Hf-Cu-Zn compound HfCu₄Zn [F4̄3m], neutral vacant Hf site, 24-atom host supercell, chemical potentials taken from the elemental phases by r2SCAN+SOC (remark: doubtful: it includes the strain energy of another functional's geometry) → E_f 2.64 eV
lanthanum nickel germanide (LaNiGe₂) [Cmcm] by HSE06 hybrid DFT → N(E) within ~0.2 eV of EF 0.362 states/eV per atom
zirconium titanium carbide (ZrTi₅C₆) [C2/m], P on the C site (site 1 of 2), 1 in every 18 substituted by HSE06 hybrid DFT → substitution energy 0.66 eV
Au-Zn-Ga compound Au₇Zn₂Ga₂ [Imm2], (010)-oriented surface, d_slab = 18.5 Å by r2SCAN meta-GGA → surface energy γ 0.60 J m⁻²
Sr3RhIn3Sn2 [P-62m], (10-10) surface, 6.7 Å film by HISS (remark: doubtful: it includes the strain energy of another functional's geometry) → surface energy γ 0.79 J m⁻²
cesium rubidium magnesium arsenide (CsRb₂Mg₁₂As₉) [Cmmm] by r2SCAN meta-GGA → conduction-band effective mass 0.37 m0
Zr-Ni-Al compound ZrNi₅Al₄ [P4/mmm], (110)-oriented surface, d_slab = 4.1 Å by r2SCAN+rVV10 → surface energy γ 1.88 J m⁻²
VPt3 [P63/mmc], (0001) surface, 8.9 Å film by AM05 → magnetic moment per atom 0.18 Bohr magnetons per atom
indium aluminum arsenide (In₂AlAs₃) [C2] by DFT (PBEsol) → modulus of rigidity (Hill average) 30.35 GPa, Young's modulus (Voigt–Reuss–Hill average) 78.10 GPa, Hill-averaged Poisson ratio 0.286, HV (empirical estimate) 4.583 GPa
platinum selenide (PtSe₄) [P2₁/c], sheet, number of layers: 1 by HSE06+D3(BJ) (remark: doubtful) → conduction band minimum below the vacuum level 4.90 eV
tetragonal scheelite BiVO₄ by PBEsol+U → volume per atom 12.8 A^3/atom [measured: BiVO4 (Pbcn): volume 13.44 Å³/atom (diffraction)]
Heusler LiNi2Ge [Fm-3m], Co substituting for Ni, 1 in 16 by r2SCAN meta-GGA → N(E) within ~0.4 eV of EF 0.577 states/eV per atom
Sc2NiAl4Ge2 [I4/mmm], (001) surface, 9.3 Å film by HSEsol → N(E) within ~0.2 eV of EF 0.455 states/eV per atom
Y-Au-Cu-In compound YAuCuIn, (110) film, approx. thickness 10 Å, Cd instead of the outermost Au by DFT-LDA → N(E) within ~0.2 eV of EF 0.584 states/eV per atom
orthorhombic KCNS (010), d_slab = 6.6 Å by HSE06@PBE → calculated energy gap 5.45 eV
MgPdGa, (10-10) film, about 8 Å thick (on the ordered crystal's own axes), with Al for the outermost Ga by HSE06 hybrid DFT → N(E) within ~0.2 eV of EF 0.335 states/eV per atom
Ag3ZnIn8, (111) film, about 11 Å thick, with Ga for the outermost In by HSE06 hybrid DFT → calculated energy gap 0.00 eV
Ni₄GeSi₃ (010) [Pmn2₁], d_slab = 10.4 Å by DFT-LDA (remark: doubtful: it includes the strain energy of another functional's geometry) → surface energy γ 2.64 J m⁻²
Mo-Ru-Ir-Co compound MoRuIr₆Co₄ [P1̄] by PBEsol+DMFT → calculated energy gap 0.00 eV
sodium rhenium fluoride (NaReF₆) [Fm3̄m], (001)-oriented surface, d_slab = 8.4 Å by HSE06 hybrid DFT → magnetic moment per atom 0.25 Bohr magnetons per atom
RuPb2 [P4/mmm] by r2SCAN meta-GGA → N(E) within ~0.4 eV of EF 0.952 states/eV per atom
zirconium gallium nitride (Zr₃GaN) [Cmcm], (110)-oriented surface, d_slab = 12.9 Å by r2SCAN meta-GGA → surface energy γ 2.16 J m⁻²
Nb-Ir-Pt compound Nb₃IrPt₂ [P4/mmm] by r2SCAN-L (remark: doubtful: it includes the strain energy of another functional's geometry) → formation enthalpy -0.61 eV per atom
InB₄Sb₅ [Cm], neutral vacant Sb site (next to 3 B), 30-atom host supercell, chemical potentials taken from the elemental phases by r2SCAN meta-GGA → E_f 0.43 eV